Simulation summary

1. Cr2FeGaN (#123), -1.2% isotropic strain within the (001) plane: rMS-RPBEl (remark: doubtful) volume 11.0 Å³ per atom
2. Ca2VRh3 (R-3m): PBEsol volume 17.2 Å³ per atom
3. NaFeO2 (P2/c): PBEsol volume 10.4 Å³ per atom [experiment: NaFeO2 (Pna21): volume 13.60 Å³/atom (diffraction)]
4. Ag2In2SnSb (R3m): MACE-MPA-0 (machine-learned potential) volume 26.3 Å³ per atom
5. Cu6PbWTe8 (#216): PBEsol+U volume 27.0 Å³ per atom
6. PbSi6CGe6 (#8), -0.5% isotropic strain within the (001) plane: PBEsol volume 20.2 Å³ per atom
7. CoAg2Cu2 (I4/mmm): LDA volume 12.8 Å³ per atom
8. rhombohedral YOCl: LDA volume 18.1 Å³ per atom [experiment: YOCl (P4/nmm): volume 16.75 Å³/atom (diffraction)]
9. MgBiF6 (#12): r²SCAN+D3(BJ) volume 13.4 Å³ per atom
10. SrTiO3 (#161): r2SCAN volume 12.0 Å³ per atom [experiment: SrTiO3 (Pm-3m): volume 11.91 Å³/atom (diffraction)]
11. ReRuFeAl (#216): MACE-MPA-0 (machine-learned potential) volume 13.6 Å³ per atom
12. InGa3NSb3 (#156): r2SCAN volume 25.9 Å³ per atom